Within PBEsol, MgAg$_{2}$SnS$_{4}$ (space group No. 111) is found to have a calculated E$_{g}$ (direct) of 0.403 eV.
Within revM06, Ga2Te5 (space group I4/m) is found to have a calculated E$_{g}$ (direct) of 3.194 eV. Experiment gives Ga2Te5 (I4/m) a smallest direct gap of 1.36 eV (film, optical absorption corrected for scattering).
CaMgF4 (space group I41/a) was studied in DSH, where its calculated E$_{g}$ (direct) equals 13.34 eV.
CsO$_{2}$Cl (space group No. 15) was studied in HSE06, where its calculated E$_{g}$ (direct) equals 4.731 eV and its orientationally averaged effective hole mass (harmonic average) equals 4.088 mₑ.